Calculated properties

Calculations on TaVCN [#160] with PBE yield an electronic DOS in a window of about ±0.2 eV centered on the Fermi energy of 0.434 states/eV per atom and an average electron speed at the Fermi level of 4.625 10⁵ m/s.

Calculations on ordered InP0.5Sb0.5 [#123] with SevenNet-0 (machine-learned potential) yield a stiffness matrix element C44 of 18.73 GPa, a polycrystalline Poisson's ratio ν (Hill average) of 0.313, a polycrystalline longitudinal sound velocity of 3.897 km/s, a polycrystalline transverse sound velocity of 2.032 km/s and a Debye characteristic temperature from elastic data of 231.6 K.

With PET-OMAD-S (machine-learned potential), we obtain for Li8GeO6 [P63cm] a V/N of 9.3 Å^3/atom. Measurements on Li8GeO6 (P63cm) find a volume of 9.37 Å³/atom (diffraction).

With TPSS, we obtain for Ca3Cu2O4Cl2 [#139] (+1% biaxial strain in the (001) plane, other dimensions held) (remark: doubtful) an electronic DOS in a window of about ±0.4 eV centered on the Fermi energy of 0.151 states/eV per atom.

Calculations on GeSi2N4 [#11] (+2% biaxial strain in the (001) plane) with LDA yield a hole effective mass (harmonic mean over directions) of 1.068 m_0, an E_strain of 11.20 meV/atom and an average in-plane normal stress (+ tensile, − compressive) of 8.172 GPa.

Calculations on CuAlTe2 [#156] with PBEsol yield a formation energy per atom of -0.21 eV atom⁻¹.

Calculations on WGeSi [#43] with MACE-MPA-0 (machine-learned potential) yield a formation energy per atom of -0.07 eV atom⁻¹.

Calculations on TlReS4 [#141] (at 1 GPa) with PBEsol yield a calculated Eg of 0.59 eV.

With HSE03, we obtain for Ta3VO10 [Pm] (+3.6% biaxial strain in the (001) plane) a calculated direct gap Eg,dir of 2.770 eV.

Calculations on InAlPBi [#6] with LDA yield a formation energy per atom of -0.07 eV atom⁻¹.

With r2SCAN, we obtain for ordered Sc0.5In0.5N [#123] (+0.5% uniaxial strain along [001]) a V/N of 12.1 Å^3/atom.

Calculations on MnRhNiSn [F-43m] with revPBE yield a magnetic moment per atom of 1.08 Bohr magnetons per atom. Experimentally, MnRhNiSn (L2_1 Heusler, Fm-3m) has a saturation moment per atom of 1.01 μB.

With vdW-DF-C09, we obtain for IrPt [R-3m] a calculated Eg of 0.00 eV.

With Stillinger-Weber (force field), we obtain for Zn2SeTe [P3m1] (at 6 GPa) (remark: without LO-TO splitting) a highest phonon wavenumber at q = 0 (without LO–TO splitting) of 335 1/cm.

Calculations on CdZnSSe [P3m1] with PBE yield a hole effective mass (harmonic mean over directions) of 0.303 m_0.

With LDA, we obtain for AgBF4 [#63] (remark: doubtful) a hole effective mass (harmonic mean over directions) of 4.282 m_0.

With PBE+D3(BJ), we obtain for ordered WS1.25Te0.75 [#8] a V/N of 20.1 Å^3/atom.

With PBEsol, we obtain for PdCo2Ni [#123] a volumetric mass density of 10.17 g/cm3, an average distance from each atom to its closest neighbor of 2.477 angstrom, a lattice parameter a of 2.540 angstrom, a unit cell dimension c of 7.158 angstrom and a mean distance d_avg of the 12 nearest atoms from the Pd site of 2.591 angstrom.

With PBE, we obtain for LaYO3 [#156] (+2.4% biaxial strain in the (0001) plane, other dimensions held) (remark: doubtful) a linear birefringence (e-ray index minus o-ray index) of -0.035.

Calculations on NaBiS2 [R-3m] (+3% uniaxial strain along [11-20], other dimensions held) with HSE03 yield a calculated direct gap Eg,dir of 2.068 eV. In experiments on NaBiS2 (alloy, Fm-3m), the band gap is 1.4 eV (nanostructure, optical absorption).

Calculations on ZnGaAlO4 [R3m] with PBEsol yield a lattice parameter a of 3.124 angstrom, a unit cell dimension c of 25.70 angstrom, a volumetric mass density of 5.186 g/cm3, an average distance from each atom to its closest neighbor of 1.926 angstrom, a d_min(Ga–first shell) of 1.804 angstrom and a maximum first-shell Ga–neighbour separation r_max of 2.051 angstrom.

Calculations on RuIrGa2 [#123] with PET-OMat-S (machine-learned potential) yield a formation energy per atom of -0.36 eV atom⁻¹.

Calculations on lonsdaleite (C) with GW (G₀W₀@LDA) yield a calculated Eg of 4.70 eV. Experimentally, C (diamond, Fd-3m) has a band gap of 5.5 eV (bulk).

With r2SCAN, we obtain for orthorhombic Ca2Si [#62] (+3.6% shear strain between [100] and [010]) a calculated direct gap Eg,dir of 0.533 eV. Experimentally, unstrained Ca2Si (Pnma) has a band gap of 0.9 eV (298 K).